A15 Fe
functional: HSE
DOS within ~0.2 eV of E_F: 0.367 states/eV per atom
spin polarisation in the vicinity of the Fermi level: -36.14 %
shear modulus (VRH average): 47.67 GPa
E_VRH: 129.0 GPa
elastic stiffness coefficient c11: 298.5 GPa
elastic stiffness coefficient c12: 69.68 GPa
experiment: Fe (Im-3m): shear modulus = 83 GPa (298 K), Young's modulus = 206 GPa (commercially pure)

Ag2SnS2Te (Cmc21), +1.5% uniaxial strain along [100]
functional: AM05
strain energy: 0.741 meV per atom
uniaxial stress (tension positive): 0.587 GPa

SrV10O15 (Cmce, #64)
functional: optB88-vdW
maximum atom-resolved spin moment: 1.538 Bohr magnetons

TiSn2NbSe3S5 (Pm, #6)
functional: LDA
DOS within ~0.4 eV of E_F: 0.320 states/eV per atom

Cd2PtO4 (Cmmm, #65)
functional: MACE-MPA-0 (machine-learned potential)
bulk modulus: 102 GPa

C7H10O5 (P21)
functional: rVV10
remark: without LO-TO splitting
ω_max(Γ): 3176 cm⁻¹

GeSi7 (P-4m2)
functional: GGA-PBEsol
remark: without LO-TO splitting
ω_max(Γ): 499 cm⁻¹

ZrIrCo (Imma, #74), biaxially strained by -1% in the (010) plane
functional: r²SCAN
lattice parameter a: 4.862 Å
b lattice parameter: 5.271 Å
lattice parameter c: 6.981 Å
ρ_calc: 12.71 g cm⁻³
avg. NN distance r_NN: 2.593 Å
shortest bond length from Co to its first coordination sphere: 2.431 Å

infinite-layer LaNiO2
functional: AM05+U
average volume per atom: 12.6 Å³/atom

Re3FeCo4 (I4/mmm, #139)
functional: MACE-MPA-0 (machine-learned potential)
shear modulus (VRH average): 146.8 GPa
E_VRH: 371.9 GPa
highest Gamma-point phonon wavenumber of the calculated cell: 235.8 cm⁻¹
VRH Poisson's ratio: 0.267
speed of sound (longitudinal, polycrystalline): 5.625 km s⁻¹
transverse elastic wave velocity in the polycrystal: 3.172 km s⁻¹

Se2S (P21, #4), at 8 GPa
functional: MN15-L
remark: doubtful
CBM effective mass: 0.33 m_e

Bi2O2ClBr, two-dimensional structure, -1% in-plane biaxial strain
functional: GLLB-SC
theoretical E_g^dir: 5.246 eV

Ti8Ni (I4/mmm, #139), at 12 GPa
functional: r²SCAN
lattice parameter a: 9.520 Å
lattice parameter c: 2.950 Å
ρ_calc: 5.485 g cm⁻³
avg. NN distance r_NN: 2.644 Å
average nearest-neighbor distance at the 14-coordinate Ni site: 2.819 Å

CaCrRh2 (P4/mmm, #123)
functional: PET-OMat-S (machine-learned potential)
E_form: -0.10 eV atom⁻¹

NiTlSe (C2/m, #12)
functional: r²SCAN
E_form: -0.25 eV atom⁻¹

WOCl2 (C2/m, #12), at 6 GPa
functional: r2SCAN+rVV10
DOS within ~0.2 eV of E_F: 0.225 states/eV per atom

USb2 (P4/nmm)
functional: HSE
DOS within ~0.4 eV of E_F: 0.322 states/eV per atom
maximum atom-resolved spin moment: 2.025 Bohr magnetons
experiment: ordered moment = 1.88 μB (for U)

CrTa4NbSi6 (P2/m, #10)
functional: r²SCAN
net magnetization: 0.22 μB/atom

Cs3SO4F (P-43m, #215)
functional: r2SCAN+rVV10
theoretical band gap: 5.18 eV

C16H20S2 (P-1, #2)
functional: vdW-DF3-opt2
average volume per atom: 8.9 Å³/atom

Ag6SO6 (R-3, #148)
functional: GGA-PBEsol
theoretical band gap: 0.15 eV

PbZnSe2 (P4/mmm, #123)
functional: LDA
remark: doubtful: it includes the strain energy of another functional's geometry
E_form: -0.28 eV atom⁻¹

La8Pt2Se2TeS3 (C2/m), -1.5% biaxial strain in the (100) plane
functional: r²SCAN
lattice parameter a: 15.00 Å
b lattice parameter: 8.343 Å
lattice parameter c: 8.509 Å
ρ_calc: 7.097 g cm⁻³
avg. NN distance r_NN: 2.929 Å
shortest bond length from Se to its first coordination sphere: 2.980 Å

Sr2PtAuIn12 (I4/mmm, #139)
functional: HSE
theoretical band gap: 0.00 eV

Fe3PtNi4 (C2/m, #12)
functional: LDA+SOC
DOS within ~0.2 eV of E_F: 0.922 states/eV per atom
maximum atom-resolved spin moment: 2.598 Bohr magnetons
magnitude of the largest atomic orbital magnetic moment: 0.079 Bohr magnetons

Si2CSn (Pmm2, #25), at 3 GPa
functional: v2-sregTM
remark: doubtful: the average over energy may be far from the value at the Fermi level itself, and can even change the other way
DOS within ~0.2 eV of E_F: 0.397 states/eV per atom

LaYFe2CSi2 (Cm, #8)
functional: GGA-PBEsol
average volume per atom: 16.0 Å³/atom

Lu2VNiO6 (R-3, #148)
functional: HSE
maximum atom-resolved spin moment: 1.694 Bohr magnetons

SiGe4 (R-3m), +2% biaxial strain in the (11-20) plane
functional: MACE-MPA-0 (machine-learned potential)
average volume per atom: 23.4 Å³/atom

Ca2N2Br (C2/c, #15), at the lattice parameters of Ca2N2I
functional: r²SCAN
DOS within ~0.2 eV of E_F: 0.365 states/eV per atom

Na2Al2SeS3 (C2, #5)
functional: AK13
mean high-frequency relative permittivity: 3.394
orientationally averaged refractive index in the long-wavelength limit: 1.842

BaMg2AgSi (I4mm)
functional: GGA-PBEsol
average volume per atom: 24.4 Å³/atom